Q: What does DFT-LDA give for FeCoB2 in I-4m2 (uniaxial [100] strain of +2%)?
A: The magnetic moment is 0.4 μB per atom.

Task: estimate the PET-OMat-S (machine-learned potential) result for Sc3InAl2N6 in C2 (uniaxial [001] strain of -2%).
Answer: atomic volume 11 Å³/atom

Task: estimate the DFT (PBE) result for Al4AsPS3 in P-6m2.
Answer: a-axis length 7.572 angstrom, c 3.570 angstrom, density 2.904 g/cm3 and mean NN distance 2.431 angstrom

Task: estimate the GW (G0W0@PBE) result for GaN (under biaxial strain of +1.5% in the (0001) plane, other dimensions fixed).
Answer: theoretical min. direct gap 2.843 eV
In the lab, unstrained GaN (hexagonal, P63mc) shows a band gap of 3.4 eV.

Task: estimate the rSCAN result for an ultrathin sheet of BiSc3Se3Te3 (remark: doubtful).
Answer: E_vac − E_VBM 6.3 eV

Task: estimate the PW91 result for monoclinic HfO2 in P21/c (biaxially strained by +2% in the (001) plane).
Answer: m_e* 1.49 m_e

Task: estimate the PBE+D3(BJ) result for In3Sb3SeTe8 in Cm (biaxially strained by -1.6% in the (001) plane).
Answer: a-axis length 21.47 angstrom, unit-cell edge length b 4.193 angstrom, c 11.15 angstrom, density 6.693 g/cm3, mean NN distance 2.918 angstrom and shortest Se–X distance (X in the first shell) 2.710 angstrom

Q: What does DFT (PBE) give for In in P63/mmc?
A: The atomic volume is 27 Å³/atom.
Experimentally, In (I4/mmm) has a volume of 25.49 Å³/atom (diffraction).

Task: estimate the r2SCAN meta-GGA result for SnGe2SiO8 in Cmm2.
Answer: hole effective mass (harmonic mean over directions) 1.381 m_e

Q: What does r2SCAN+rVV10 give for Sn3Si4Ge7 in R3m (R3m configuration, 29% heteroatomic pairs)?
A: The density of states within about 0.4 eV of the Fermi energy is 0.059 states/eV per atom.

Q: What does PET-OMat-S (machine-learned potential) give for HgZnSe2 in P-3m1 (remark: doubtful: it includes the strain energy of another functional's geometry)?
A: The formation energy from the elements is -0.3 eV/atom.

Task: estimate the r2SCAN meta-GGA result for WMoN2 in P-3m1 (+3% biaxial strain in the (0001) plane).
Answer: density of states within about 0.2 eV of the Fermi energy 0.444 states/eV per atom and mean magnitude of the group velocity on the Fermi surface 7.042 10⁵ m/s

Q: What does DFT-LDA give for an ultrathin sheet of Mo3WS4Se4?
A: The a-axis length is 6.374 angstrom, the mean NN distance is 2.424 angstrom and the distance between the outermost atomic planes is 3.222 angstrom.

Q: What does LAK give for Au2In in P63/mmc?
A: The density of states within about 0.2 eV of the Fermi energy is 0.282 states/eV per atom.

Task: estimate the DFT-LDA result for TaSi4C5 in P3m1.
Answer: density of states within about 0.2 eV of the Fermi energy 0.296 states/eV per atom

Task: estimate the DFT (PBE) result for Pb2TiRuO6 in Fm-3m.
Answer: atomic volume 13 Å³/atom